According to GFN1-xTB (tight binding), ordered Sn0.5Ge0.5 in P6_3mc has a volume of 28.3 Å³/atom.
According to PBE+U, Rb2LiV3F12 in R-3m has a total magnetic moment per atom of 0.33 μB/atom.
At the DFT (PBE) level, Ir3Ni5Ge2Si6 in Pm (-1% (001) biaxial strain) shows a volume of 13.5 Å³/atom.
According to DFT (PBEsol), spinel dicobalt titanate in Fd-3m (at p = 10 GPa) has a near-Fermi-level density of states (DOS, window half-width ≈ 0.4 eV) of 0.667 states/eV per atom, a spin polarisation near the Fermi level of -86.71 % and a largest local magnetic moment (spin contribution) of 2.429 Bohr magnetons. Experimentally, Co2TiO4 (alloy, Fd-3m) at ambient pressure has an ordered moment of 2.11 μB (for Co, 1.6 K, neutron powder diffraction).